| compound | symmetry | theory | energy of formation [eV per atom] | observed |
|---|---|---|---|---|
| monoclinic SnTe2Se6 | C2/m | r²SCAN+rVV10 | -0.14 | - |
| hexagonal W2MoS6 | P-6m2 | r²SCAN+rVV10 | -0.93 | - |
| monoclinic Ba3FeTa2O9 | C2/m | r²SCAN+U | -3.18 | - |
| monoclinic LaFeGe2O7 | P21/c | r²SCAN+U | -2.36 | - |
| Ca2Nb2O7 | C2/m | r2SCAN | -3.17 | Ca2Nb2O7 (P21): formation enthalpy = -3346 kJ/mol, or -3.153 eV/atom (298.15 K) |
| orthorhombic In5As3Se3 | Pmm2 | r²SCAN+rVV10 | -0.49 | - |
| tetragonal Ba2AuInO4 | P4/mmm | r2SCAN | -2.10 | - |
| hexagonal gadolinia | P-3m1 | r2SCAN | -3.69 | Gd2O3 (Ia-3): formation enthalpy = -1819.6 kJ/mol, or -3.7718 eV/atom (298.15 K) |